DFT results

Q: What does r²SCAN give for V4C2SSe in P-6m2, no. 187?
A: The electron-phonon resistivity at 300 K is 53.4 μΩ·cm.

Q: What does PET-OMAD-S (machine-learned potential) give for In3P2As in C2/m, no. 12?
A: The V/N is 26.5 Å^3/atom.

Task: estimate the HSE result for InSc2Y2N5 in Immm, no. 71.
Answer: calculated smallest valence-to-conduction band gap at the same k-point 1.777 eV

Task: estimate the LDA result for GaKC2O6 in R-3, no. 148.
Answer: V/N 11.4 Å^3/atom

Q: What does r²SCAN give for Al2Ga5SbAs6 in R3m, no. 160 (uniaxial [11-20] strain of +3%, laterally clamped)?
A: The frequency of the lowest Γ-point optical mode (negative values denote imaginary frequencies) is 33.70 cm^-1.

Task: estimate the AM05 result for Ni4CoMn in Pmmm, no. 47.
Answer: electronic density of states near the Fermi level (within about 0.4 eV) 1.419 states/eV per atom, spin polarization P close to the Fermi level -23.35 % and maximum atom-resolved spin moment 3.005 μ_B

In experiments on PdSe2 (Pbca), the volume is 21.20 Å³/atom (diffraction).
Q: What does GGA-PBEsol give for 1T-palladium diselenide?
A: The V/N is 19.2 Å^3/atom.

Q: What does LAK give for ordered MgSe0.5Te0.5 in P4/mmm, no. 123 (remark: doubtful)?
A: The directional harmonic mean hole mass ⟨1/m_h*⟩⁻¹ is 0.403 m₀.